When Mn<sub>2</sub>O<sub>3</sub> (dimanganese trioxide) (space group #148) is calculated with r²SCAN+U, the maximum local moment m<sub>max</sub> is 4.06 Bohr magnetons, the magnetisation μ<sub>0M</sub> is 0.00 T and the energy of the lowest non-ferromagnetic order relative to the ferromagnetic state is -18 meV per magnetic atom. In the lab, Mn2O3 (Pbca) shows an ordered moment of 4.2 μB (for Mn, 2 K, neutron powder diffraction).
When K<sub>4</sub>CuIn<sub>5</sub>Se<sub>10</sub> (space group #2) is calculated with HSE, the calculated band gap E<sub>g</sub> is 2.44 eV.
When FeAlGe (space group #107) is calculated with r²SCAN, the maximum local moment m<sub>max</sub> is 1.56 Bohr magnetons, the magnetisation μ<sub>0M</sub> is 0.00 T, the magnitude of the spin polarisation of the Fermi-level density of states is 0.00 % and the energy of the lowest non-ferromagnetic order relative to the ferromagnetic state is -16 meV per magnetic atom.
When OF2 (space group Aea2) is calculated with r²SCAN0, the volume per atom is 15.8 A^3/atom.
When tetragonal perovskite RbTaO3 (space group P4mm) is calculated with r²SCAN, the high-frequency dielectric constant is 4.79, the lowest optical phonon frequency at Γ is 7 cm^-1 and the wavenumber of the highest vibrational mode at the Brillouin zone center with TO–LO splitting is 770 cm^-1.
We ran r²SCAN on Ta<sub>4</sub>Be<sub>2</sub>C<sub>5</sub> (space group #164) and found that its density is 12.13 g/cm3, its energy above the lowest-energy combination of other phases is 25 meV/atom, its cohesive energy E<sub>c</sub> is 7.60 eV/atom and its N(E<sub>F</sub>) is 0.25 per eV per atom.
When Sc3Zr3FeInBi (space group P-6) is calculated with GGA-PBEsol, the net spin moment is 0.00 μB per atom.
When ScW<sub>4</sub>C<sub>5</sub> (space group #194) is calculated with r²SCAN, the density is 13.12 g/cm3, the energy above the lowest-energy combination of other phases is 24 meV/atom, the cohesive energy E<sub>c</sub> is 7.67 eV/atom and the N(E<sub>F</sub>) is 0.31 per eV per atom.
We ran r²SCAN on La3Ni2N3 (space group I4/mmm) and found that its net spin moment is 0.00 μB per atom.
When Zr3NiRuRhIn3 (space group P-6) is calculated with r²SCAN, the density is 8.77 g/cm3, the cohesive energy E<sub>c</sub> is 5.06 eV/atom and the N(E<sub>F</sub>) is 0.758 per eV per atom.
We ran Boltzmann equation in PET-OMat, on a structure that the potential relaxed and DFT didn't on PbCu2O4 (space group I41/a) (temperature: 300, grain: 50) and found that its relative coherence contribution to the lattice thermal conductivity at 300 K (BTE, machine-learned potential) is 10.25 %, its relative contribution of four-phonon processes to the scattering of heat-carrying modes at 300 K, from the Boltzmann transport equation with a machine-learned potential is 5.9 %, its phonon mean free path at 50% cumulative lattice thermal conductivity at 300 K (BTE, machine-learning potential) is 20.9 nm, its lattice contribution to the a-axis thermal conductivity at 300 K (MLFF + BTE) is 2.99 W/(m·K), its b-axis lattice thermal conductivity at 300 K (machine-learned interatomic potential, phonon BTE) is 2.99 W/(m·K) and its κ<sub>L</sub>,c(300 K) from MLIP + phonon BTE is 3.70 W/(m·K).
When LiPtCu<sub>6</sub> (space group #225) is calculated with r²SCAN, the density is 9.97 g/cm3, the energy above the lowest-energy combination of other phases is 36 meV/atom, the cohesive energy E<sub>c</sub> is 3.95 eV/atom and the N(E<sub>F</sub>) is 0.27 per eV per atom.
When the WMo<sub>2</sub>Tc<sub>3</sub>Al (001) surface (space group #123) is calculated with r²SCAN, the surface energy is 2.46 J/m2.
We ran r²SCAN with the gap of HSE06, with independent particles on CdHfS3 (space group R-3) and found that its k (film, λ = 193 nm) is 1.28 and its film n at 193 nm is 2.43.
We ran r²SCAN on CoBO<sub>3</sub> (space group #40) and found that its net spin moment is 0.00 μB per atom.
When KBa<sub>3</sub>Hf<sub>2</sub>Nb<sub>2</sub>O<sub>12</sub> (space group #123) is calculated with r²SCAN+rVV10, from the Fermi surface, the average plasma frequency is 2.07 eV.
We ran r²SCAN on Ba<sub>2</sub>PdO<sub>2</sub>F<sub>2</sub> (space group #139) and found that its density is 6.18 g/cm3, its energy above the lowest-energy combination of other phases is 66 meV/atom, its cohesive energy E<sub>c</sub> is 5.00 eV/atom and its N(E<sub>F</sub>) is 0.36 per eV per atom.
When Li2TaNbO6 (space group R3) is calculated with r²SCAN with independent particles and HSE06's gap, where absorption reaches 1 per μm (remark: by direct transitions alone, 0.07 eV above the indirect gap), the absorption onset (α = 1 μm⁻¹) is 5.23 eV.
When Co<sub>3</sub>Si<sub>4</sub>O<sub>10</sub>Cl<sub>2</sub> (space group #2) is calculated with r²SCAN+U+rVV10, the density is 3.77 g/cm3.
We ran r²SCAN on Y<sub>2</sub>Mg<sub>17</sub> (space group #166) and found that its volume per atom is 23.9 A^3/atom.
When P<sub>4</sub>Se<sub>3</sub> (tetraphosphorus triselenide) (space group #160) (temperature: 600, bands: hse06, doping: 21) is calculated with r²SCAN's bands fitted to HSE06's (with spin-orbit coupling), the E<sub>g</sub> used (HSE06+SOC, < 0 for band overlap) is 2.35 eV.
We ran r²SCAN+rVV10 on Sc2Se2S (space group R-3m) and found that its volume per atom is 22.9 A^3/atom.
When Li<sub>3</sub>Mn<sub>5</sub>Ni<sub>5</sub>Ge<sub>5</sub> (space group #119) is calculated with r²SCAN, the maximum local moment m<sub>max</sub> is 3.64 Bohr magnetons, the magnetisation μ<sub>0M</sub> is 0.92 T, the magnitude of the spin polarisation of the Fermi-level density of states is 30 % and the energy of the lowest non-ferromagnetic order relative to the ferromagnetic state is 70 meV per magnetic atom.
When PtHg<sub>4</sub> (space group #229) is calculated with phonons alone in r²SCAN, at 300 K, the electronic mean free path ℓ at T = 300 K calculated with r²SCAN is 18.1 nm.